First-principles data

When NbI5 (space group P-1) is calculated with HSE06, the volume per atom is 45.8 Å³ per atom. Experimentally, it has a volume of 37.95 Å³/atom (diffraction).
When francisite (BiCu3O2(SeO3)2Cl) is calculated with PBEsol, the electronic part of the relative permittivity (εel) is 7.41.
When pyrite-type ZnS2 is calculated with rVV10, the heat of formation is -0.45 eV atom⁻¹.
We ran r2SCANh on tetragonal MgH2 (geometry: r2SCAN) and found that its calculated minimum direct energy gap is 5.93 eV.
We ran LDA on YAG (Y3Al5O12) and found that its heat of formation is -3.66 eV atom⁻¹. In the lab, it shows a formation enthalpy of -7177 kJ/mol (298 K, calorimetry).
We ran BLYP on hübnerite (MnWO4) and found that its low-frequency dielectric constant is 21.2. Measurements on it find a static permittivity of 19.3 (298 K, component eps11, 5-500 kHz).
We ran LAK on LaPdBi (space group F-43m, #216) and found that its volume per atom is 29.6 Å³ per atom.
We ran PBE0 on Na2IrO3 (space group C2/m) and found that its magnetization M is 0.17 μB per atom.
When antifluorite Na2S (space group Fm-3m, #225) is calculated with vdW-DF2, the elastic stiffness constant C33 is 54.1 GPa, the elastic stiffness constant C44 is 18.0 GPa and the elastic stiffness constant C66 is 18.0 GPa. In the lab, Na2S (Fm-3m) shows a C44 of 21.3 GPa (antifluorite).
When titanite (CaTiSiO5) (space group C2/c, #15) is calculated with r2SCAN0, the volume per atom is 11.3 Å³ per atom. In experiments on it, the volume is 11.43 Å³/atom (diffraction).
When γ'-MoC is calculated with revTPSS, the heat of formation is 0.00 eV atom⁻¹. When MoC (phase not stated) is measured, the formation enthalpy is -2 kcal/mol (298 K).
We ran r2SCAN on Eu (space group Im-3m, #229) and found that its spin magnetic moment of Eu is 7.27 μ_B. In the lab, Eu (bcc, Im-3m) shows an ordered moment of 5.9 μB (for Eu, helicoidal structure).
When half-Heusler TiCoSb is calculated with optB86b-vdW, the heat of formation is -0.67 eV atom⁻¹.
When CrBr3 (space group R-3) is calculated with SCAN, the lattice constant a is 6.368 Å and the c is 18.954 Å. In experiments on it, a = 6.302, c = 18.332 Å (rhombohedral BiI3 type, 300 K, hexagonal setting, powder diffraction).
When YB4 (space group P4/mbm, #127) is calculated with HSE06+D3, the volume per atom is 9.8 Å³ per atom. Measurements on it find a volume of 10.16 Å³/atom (diffraction).
When PdSe (space group P4_2/mbc, #135) is calculated with revPBE+D3, the calculated minimum direct energy gap is 0.36 eV.